How well do first-principles methods describe InFeO3 (P63/mmc)?

Volume
- measured: 11.67 Å³/atom (296 K, diffraction)
- calculated, DFT (LDA): 10.83 Å³/atom
- calculated, DFT-PBEsol: 11.18 Å³/atom
- calculated, PET-OMat-S (machine-learned potential): 12.3 Å³/atom

Lattice constant c
- measured: 12.175 Å (296 K, diffraction)
- calculated, DFT (LDA): 11.77 Å
- calculated, DFT-PBEsol: 11.81 Å

Lattice constant a
- measured: 3.326 Å (298 K, synchrotron X-ray powder diffraction)
- measured: 3.327 Å (296 K, diffraction)
- calculated, DFT-PBEsol: 3.306 Å
- calculated, DFT (LDA): 3.259 Å